Computed values

Crystal & Symmetry & Theory & Shear modulus μ [GPa] & Elastic modulus (E) [GPa] & observed \\
\hline
LaTi3O6 & Cc & r2SCAN+U & 41 & 110 & - \\
InN & - & r²SCAN & 57 & 150 & - \\
Al2GeS & I-42d & r²SCAN & 38 & 97 & - \\
HfNbS & P4/nmm & r²SCAN & 57 & 142 & - \\
CsAg2F6 & I422 & r²SCAN & 19 & 50 & - \\
Ti4Mn6AlGe & P-3m1 & GGA-PBEsol & 97 & 251 & - \\
Cs3(AsF6)F & P4/mbm & r2SCAN+rVV10 & 11 & 30 & - \\
Rb2TlGaS4 & I-42m & r²SCAN & 15 & 37 & - \\
VPtSi & Pnma & DFT-LDA & 93 & 245 & - \\
Fe2AlB2 & I41/amd & r²SCAN & 156 & 382 & Fe2AlB2 (Cmmm): shear modulus 107.7 GPa (298 K, mechanical resonance), Young's modulus 264.5 GPa (298 K, mechanical resonance) \\
Re5B7 & P63/mmc & r²SCAN & 156.8 & 409 & - \\
RuBe3 & Pm-3m & r²SCAN & 49 & 135 & - \\